DFT results

cubic aluminium antimonide, sheared by +3.6% between the [001] and [110] axes / mBJ (remark: doubtful) / electron effective mass 0.20 m0; vs measured: unstrained AlSb (zincblende, F-43m): electron mass 0.39 m_e (X minimum)
Li2AlGaTe4 [I-4] / optB88-vdW / electron effective mass 0.40 m0
hexagonal HfN₄Nb₂Ta [No. 187] / DFT-r2SCAN / enthalpy of formation -1.41 eV per atom
LaAl2Sb2 [P-3m1] / DFT-r2SCAN / enthalpy of formation -0.40 eV per atom
AlBAs2 [P-4m2], at 2 GPa / GW (G₀W₀@PBE) / calculated VBM–CBM gap 1.18 eV
rhombohedral C₂GeW [No. 160], cell parameters taken from WSiC₂ / DFT-PBEsol / ab-plane ρ × λ 12.70 10⁻¹⁶ Ω m² / product of resistivity and electron mean free path along the c direction 20.18 10⁻¹⁶ Ω m²
antiperovskite CMgNi₃ / DFT-PBEsol / lowest zone-center optical phonon frequency (negative if imaginary) 137.8 1/cm
alpha-potassium acid fluoride [No. 140] / DFT-PBEsol / shear modulus (VRH average) 15.03 GPa / aggregate Young's modulus Y (VRH) 38.48 GPa / C11 52.47 GPa / C12 25.29 GPa / C13 15.07 GPa
InAlP2 [P-4m2], +2.4% biaxial strain in the (100) plane / GFN1-xTB (tight binding) / average volume per atom 24.5 Å^3/atom
YC2 [P6/mmm], on the lattice of YB2 / DFT-PBEsol / calculated VBM–CBM gap 0.00 eV; vs measured: unstrained YC2 (CaC2 type (C11a), body-centred tetragonal, I4/mmm): band gap 0 eV (a metal, no gap)
AuCu3-type In₃Y, external pressure of 6 GPa / PET-OMAD-S (machine-learned potential) / average volume per atom 21.9 Å^3/atom; vs measured: In3Y (Pm-3m) at ambient pressure: volume 24.33 Å³/atom (diffraction)
tetragonal LiLuO₂ [No. 141] / DFT-r2SCAN / enthalpy of formation -3.22 eV per atom